Computed values

Zr4AgGa [I422] | DFT (r2SCAN) | volume 20.8 Å³/atom
Ba$_2$Zn$_2$SiIn [P$\bar{6}$m2] | DFT (LDA) | volume 27.5 Å³/atom
Sr2MnO3 [Immm], -1% uniaxial strain along [010] | DFT (r2SCAN) | volume 14.7 Å³/atom
TaSi$_3$CGe$_3$ [Pmm2] | DFT (r2SCAN) | volume 18.9 Å³/atom
LiTaOsPb [F$\bar{4}$3m] | PET-OMat-S+D3(BJ) (machine-learned potential) | volume 16.2 Å³/atom
Ba$_2$AuSi [R3m] | DFT-PBEsol | volume 37.1 Å³/atom
V$_2$Mo [Fmmm] | optB86b-vdW | volume 13.9 Å³/atom
TiWPtAl5 [Pmm2] | HISS | volume 14.9 Å³/atom
CaAgIn$_5$ [P4/mmm] | r2SCAN+SOC | volume 25.0 Å³/atom
CsRbNa$_2$Cd$_2$O$_4$ [Cm] | DFT-PBEsol | volume 18.8 Å³/atom
Al$_4$NP$_2$As [Pmm2], -0.5% strain applied along the [001] axis | GFN1-xTB (tight binding) | volume 18.9 Å³/atom
Pd$_4$Se [P$\bar{4}$2$_1$c], +1.2% strain applied along the [001] axis | AM05 | volume 15.3 Å³/atom
rhombohedral germanium telluride, under 1.5 GPa pressure | DFT-PBEsol | volume 25.4 Å³/atom; vs expt.: GeTe (Fm-3m) at ambient pressure: volume 27.16 Å³/atom (diffraction)
Mg2NbAu3 [P4/mmm] | hybrid DFT (HSE06) | volume 17.5 Å³/atom
FrCsBaSrF$_6$ [F$\bar{4}$3m] | DFT (r2SCAN) | volume 23.8 Å³/atom
MoRu$_2$Cu [P4/mmm] | DFT-PBEsol | volume 13.5 Å³/atom
Ga7N3Sb3As [P1] | DFT-PBEsol | volume 18.7 Å³/atom
In2O3 [Pbcn], +0.75% uniaxial strain along [010] | r2SCAN+D4 | volume 12.3 Å³/atom; vs expt.: unstrained In2O3 (R-3c): volume 12.61 Å³/atom (diffraction)
V$_2$Ag$_3$Zn [P4/mmm] | DFT-PBEsol (remark: not the ground state; doubtful) | volume 14.9 Å³/atom
Ba$_2$Mg$_2$SeS$_3$ [Pmm2] | PET-MAD-S 1.6 (machine-learned potential) | volume 26.3 Å³/atom
CsRbS$_2$ [Imm2] | DFT (r2SCAN) | volume 40.5 Å³/atom
PbAl2Si2O8 [P-3] | hybrid DFT (HSE06) | volume 13.9 Å³/atom
BaTiS3 [Cmmm] | PET-OMat-S (machine-learned potential) | volume 22.9 Å³/atom; vs expt.: BaTiS3 (P63/mmc): volume 22.92 Å³/atom (diffraction)
YNiC$_2$ [Amm2] | hybrid DFT (HSE06) | volume 12.0 Å³/atom
AlInTe$_2$ [P4/mmm] | DFT-PBEsol | volume 26.8 Å³/atom
Si$_4$GeC$_3$ [P$\bar{4}$3m], (001) plane strained biaxially by +1.6% | HSE03 | volume 12.9 Å³/atom
Ta$_2$Pd [Fmmm] | vdW-DF3-opt1 | volume 16.5 Å³/atom
LaLu$_2$Zn [P4mm] | N12 | volume 27.4 Å³/atom
PtTeCl2 [P21/m] | rVV10 | volume 26.1 Å³/atom
Hf$_4$O [Pm$\bar{3}$m] | DFT-PBEsol | volume 17.7 Å³/atom
PtAgCu [P3m1] | EAM (force field) | volume 14.4 Å³/atom
Ag$_2$AsS$_3$ [Imm2], (100) plane strained biaxially by -4.5% | DFT (LDA) | volume 19.6 Å³/atom